Formula & Space group & Case & Method & Remark & Result & measured \\
\hline
SrTiO3 & Amm2 & - & r2SCAN meta-GGA & - & volume 12.0 Å³ per atom & SrTiO3 (Pm-3m): volume = 11.91 Å³/atom (diffraction) \\
BBe2F2O3Rb & R32, no. 155 & - & r2SCAN meta-GGA & - & static permittivity 4.8 & - \\
GaTe & - & sheet & DFT (PBEsol) & - & hole mass (harmonic mean over directions) 0.322 m_e & - \\
GeMgSe3 & - & 2D sheet, fixed CdGeSe3 cell & DFT-LDA & - & theoretical band gap 0.00 eV & - \\
ScAlN2 & P3m1 & - & WC & - & theoretical band gap 3.22 eV & - \\
Al3CdGaO8Zn & R3m, no. 160 & -1.5% (0001) biaxial strain & DFT (PBEsol) & - & lowest optical phonon at the zone centre (negative if imaginary) 148.4 cm⁻¹ & - \\
cadmium zinc telluride Cd4ZnTe5 & Imm2, no. 44 & - & DFT (PBE) & - & lattice constant a 4.611 Å; lattice constant b 23.10 Å; lattice constant c 6.533 Å; density 5.503 g/cm³; mean distance to the nearest neighbour 2.790 Å; shortest distance from Cd to its first shell of neighbours 2.850 Å & - \\
TiTa2NbC4 & P2/m & +1.5% biaxial strain in the (001) plane, other dimensions held & DFT (PBEsol) & - & density of states within about 0.2 eV of the Fermi level 0.350 states/eV per atom; energy relative to the unstrained cell 10.84 meV/atom; mean in-plane stress, positive in tension 10.58 GPa & - \\
ZrMoSi4 & P2 & +1.6% biaxial strain in the (010) plane & optB88-vdW & - & density of states within about 0.4 eV of the Fermi level 0.283 states/eV per atom & - \\
CoNi2O6Te & R3, no. 146 & - & DFT (PBE) & - & net moment 0.30 μB per atom & - \\
cubic lanthanum aluminium oxide & - & -0.8% (001) biaxial strain & PET-MAD-S 1.6 (machine-learned potential) & - & volume 10.7 Å³ per atom & unstrained LaAlO3 (Pm-3m): volume = 11.11 Å³/atom (diffraction) \\
NbWO5 & I4mm & at 4 GPa & DFT (PBE) & - & lattice constant a 5.256 Å; lattice constant c 9.173 Å; density 4.676 g/cm³; mean distance to the nearest neighbour 1.865 Å; shortest distance from Nb to its first shell of neighbours 1.894 Å; longest distance from Nb to its first shell of neighbours 1.937 Å & - \\
Al2SbAs & P-4m2 & - & DFT (PBE) & - & hole mass (harmonic mean over directions) 0.175 m_e; shear modulus (Hill average) 33.38 GPa; Young's modulus (Hill average) 83.77 GPa; elastic constant C11 107.5 GPa; elastic constant C12 21.97 GPa & - \\
cobalt nickel boride CoNiB & Ima2, no. 46 & -0.8% (001) biaxial strain & DFT (PBEsol) & - & density of states within about 0.2 eV of the Fermi level 0.988 states/eV per atom; spin polarisation near the Fermi level -21.23 %; largest spin moment on one atom 0.219 μB; energy relative to the unstrained cell 1.472 meV/atom; mean in-plane stress, positive in tension -3.549 GPa & - \\
strontium titanium niobium oxide Sr2TiNbO6 & P4/mmm, no. 123 & -1.5% (001) biaxial strain & MACE-MPA-0 (machine-learned potential) & - & lowest optical phonon at the zone centre (negative if imaginary) -108.6 cm⁻¹ & - \\
AlGa2P2Sb & P3m1, no. 156 & - & MACE-MPA-0 (machine-learned potential) & without LO-TO splitting & top optical phonon 431 cm⁻¹ & - \\
Pt-Mg compound PtMg2 & Fm-3m, no. 225 & - & DFT (PBE) & - & density 6.540 g/cm³; mean distance to the nearest neighbour 2.719 Å; lattice constant a 6.279 Å; mean distance from the Mg site to its 4 nearest neighbours 2.719 Å & - \\
ZrSeTe & P3m1 & - & PBE+D3(BJ) & - & bulk modulus 32 GPa & - \\
NbWSe4 & Cmmm & - & DFT (PBE) & without LO-TO splitting & top optical phonon 265 cm⁻¹ & - \\
beta-K2SO4-type dibarium silicate & - & - & PET-OMAD-S (machine-learned potential) & - & volume 15.7 Å³ per atom & volume = 15.84 Å³/atom (diffraction) \\
cobalt hafnium zirconium silicide Co4HfZrSi4 & C2/m, no. 12 & uniaxial [100] strain of -2% & DFT (PBEsol) & - & longest distance from Co to its first shell of neighbours 2.224 Å; mean transverse strain 0.605 % & - \\
zinc diselenite (ZnSe2O5) & C2/c, no. 15 & fixed CdSe2O5 cell & PBE+D3(BJ) & - & mean electron mass 0.92 electron masses & - \\
TiCoNi2Al2 & Amm2 & - & PET-OMat-S (machine-learned potential) & without LO-TO splitting & top optical phonon 386 cm⁻¹ & - \\
tin platinum telluride Sn2PtTe6 & P-3m1, no. 164 & - & optB88-vdW & doubtful & density of states within about 0.2 eV of the Fermi level 0.516 states/eV per atom & - \\